First-principles data

crystal, space group, system, functional, remark, result, experimental value
thallium indium sulfide TlInS₂, "R-3m, no. 166", -, DFT (PBE), -, magnetic moment per atom 0.00 μ_B/atom, -
sodium calcium zirconium arsenide NaCaZr₂As₂, "I4mm, no. 107", -, "the learned potential PET-MAD, at its own relaxed structure and not DFT's", -, "volume V after geometry optimisation with a machine-learned force field 22.97 A^3/atom; E_f (MLIP energies, MLIP-relaxed geometries) -0.926 eV/atom; ML-potential decomposition energy (negative if stable, all structures relaxed with the same potential) 137 meV atom⁻¹", -
CPNF₂, "P2₁/m, no. 11", -, r2SCAN+rVV10, -, calculated minimum direct band gap 4.32 eV, -
magnesium chromium niobium oxide MgCrNb₂O₆, "R3, no. 146", -, DFT (r2SCAN), -, volume 10.8 A^3/atom, -
NbMoBC, "Cmcm, no. 63", -, DFT (PBE), -, volume 10.9 A^3/atom, -
silver vanadium fluoride Ag₃V₂F₁₄, "C2/m, no. 12", -, r2SCAN+U, -, volume 19.6 A^3/atom, -
La2CdS2I4, R-3m, -, r2SCAN+rVV10, -, density 4.93 g cm⁻³; energy relative to the most stable decomposition products 32 meV atom⁻¹; cohesive energy 4.10 eV/atom, -
EuAsO₄, "I4₁/a, no. 88", -, DFT (r2SCAN), the magnetic order is undecided, magnetic moment per atom 1.00 μ_B/atom, -
RbClO₄, "Cmcm, no. 63", -, rev-vdW-DF2, -, volume 17.7 A^3/atom, RbClO4 (Pnma): volume 16.82 Å³/atom (diffraction)
delta-Mn₂GeO₄, -, -, r2SCAN+U, -, E_f -1.99 eV/atom, -
lithium zinc germanide LiZnGe, "P-6m2, no. 187", -, DFT (r2SCAN), -, density 4.99 g cm⁻³; energy relative to the most stable decomposition products -7 meV atom⁻¹; cohesive energy 2.58 eV/atom; density of states at the Fermi level 0.15 per eV per atom, -
potassium zinc aluminum arsenide KZnAlAs₂, "P3m1, no. 156", -, hybrid DFT (HSE06), -, calculated minimum direct band gap 1.33 eV, -
ThSnOS2, P4/nmm, compare: mixture, DFT (PBE), -, V_atom (PBE) 21.42 A^3/atom; GGA-PBE formation energy E_form -1.961 eV/atom, -
RbLaAlF7, P21, -, r2SCANh, -, magnetic moment per atom 0.00 μ_B/atom, -
Ti₂SiO₅, "I4₁/amd, no. 141", -, r2SCAN+U, -, site magnetic moment (max.) 0.63 μB; saturation magnetization 0.00 T; energy of the lowest non-ferromagnetic order relative to the ferromagnetic state -203 meV per magnetic atom, -
Mg-Ag compound Mg₇Ag, "Fm-3m, no. 225", -, DFT (r2SCAN), -, density 2.71 g cm⁻³; energy relative to the most stable decomposition products 62 meV atom⁻¹; cohesive energy 1.86 eV/atom; density of states at the Fermi level 0.46 per eV per atom, -
AgSbF₆, "R-3, no. 148", -, hybrid DFT (HSE06), -, calculated energy gap 3.74 eV, -
potassium thallium iodide KTlI₂, "Cm, no. 8", -, DFT (r2SCAN), -, volume 48.0 A^3/atom, -
Cs3VO(CO3)(O2)2, Cm, -, hybrid DFT (HSE06), -, calculated energy gap 4.10 eV, -
ZrHg₂GeTe, "P4/nmm, no. 129", -, DFT (r2SCAN), -, E_f -0.53 eV/atom, -
lithium chromium chloride Li₂CrCl₄, "C2/c, no. 15", -, r2SCAN+U, -, volume 20.5 A^3/atom, volume 20.39 Å³/atom (diffraction)
Mn5Co2Ga, Pmn21, -, DFT (r2SCAN), -, magnetic moment per atom 0.74 μ_B/atom, -
LaZnGe2, Cmcm, -, DFT (r2SCAN), -, density 6.74 g cm⁻³; cohesive energy 3.90 eV/atom; density of states at the Fermi level 0.301 per eV per atom, -
Ba-Au-Pb compound BaAuPb, "P-6m2, no. 187", -, DFT (r2SCAN), -, shear modulus μ 20 GPa; tensile modulus 51 GPa, -
barium iron phosphide BaFe₄P₁₂, "Im-3, no. 204", -, DFT (PBE), -, E_f -0.53 eV/atom, -
titanium tantalum chromium boride TiTaCrB₆, "P-6m2, no. 187", -, DFT (r2SCAN), -, site magnetic moment (max.) 2.19 μB; saturation magnetization 0.34 T; Fermi-level spin polarization magnitude 2 %; energy of the lowest non-ferromagnetic order relative to the ferromagnetic state 66 meV per magnetic atom, -
K₃NiSiO₅, "P-1, no. 2", -, DFT (r2SCAN), -, density 2.91 g cm⁻³; energy relative to the most stable decomposition products 87 meV atom⁻¹; cohesive energy 4.58 eV/atom, -
NbBeB, P63/mmc, -, DFT (PBE), -, density 6.18 g cm⁻³; energy relative to the most stable decomposition products 9 meV atom⁻¹; cohesive energy 6.32 eV/atom; density of states at the Fermi level 0.13 per eV per atom, -
Sr2EuSbO6, Fm-3m, -, DFT (r2SCAN), the magnetic order is undecided, site magnetic moment (max.) 5.86 μB; saturation magnetization 0.47 T; energy of the lowest non-ferromagnetic order relative to the ferromagnetic state 0.0 meV per magnetic atom, -
Ba3Fe2ReO9, P63/mmc, -, DFT (r2SCAN), -, volume 13.4 A^3/atom, -
hafnium tin sulfide HfSnS₃, "Pnma, no. 62", -, mBJ, -, calculated minimum direct gap minus fundamental gap with the modified Becke–Johnson potential 0.00 eV, -
V₂SiC, "P6₃/mmc, no. 194", -, DFT (r2SCAN), -, density 5.27 g cm⁻³; cohesive energy 5.99 eV/atom; density of states at the Fermi level 0.48 per eV per atom, -